Computed values

PBEsol ΔSCF, scaled to measurement run on Gd3NCl6 in P-1, triclinic finished: estimated position of the lowest-energy 4f–5d absorption of trivalent cerium = 3.18 eV
r²SCAN+U ΔSCF, scaled to measurement run on Ba2La3Si3O12F in P63/m, hexagonal finished: estimated position of the lowest-energy 4f–5d absorption of trivalent cerium = 3.87 eV
PBEsol ΔSCF, scaled to measurement run on Gd2ZrO5 in Cmcm, orthorhombic finished: estimated position of the lowest-energy 4f–5d absorption of trivalent cerium = 3.27 eV
r²SCAN+U ΔSCF, scaled to measurement run on BaTa2O6 in P-31m, trigonal finished: estimated position of the lowest-energy 4f–5d absorption of trivalent cerium = 4.13 eV
PBEsol ΔSCF, scaled to measurement run on Sr3Sc4O9 in R3, rhombohedral finished: estimated position of the lowest-energy 4f–5d absorption of trivalent cerium = 2.91 eV
r²SCAN+U ΔSCF, scaled to measurement run on KBaPS4 in Pnma finished: estimated position of the lowest-energy 4f–5d absorption of trivalent cerium = 3.40 eV
PBEsol ΔSCF, scaled to measurement run on YSc3O6 in Ia-3 finished: estimated position of the lowest-energy 4f–5d absorption of trivalent cerium = 2.46 eV
r²SCAN+U ΔSCF, scaled to measurement run on Ba2Zr2Si3O12 in P213 (remark: in a strongly distorted host) finished: estimated position of the lowest-energy 4f–5d absorption of trivalent cerium = 4.13 eV
r²SCAN+U ΔSCF, scaled to measurement run on scheelite-type BaWO4 finished: estimated position of the lowest-energy 4f–5d absorption of trivalent cerium = 3.90 eV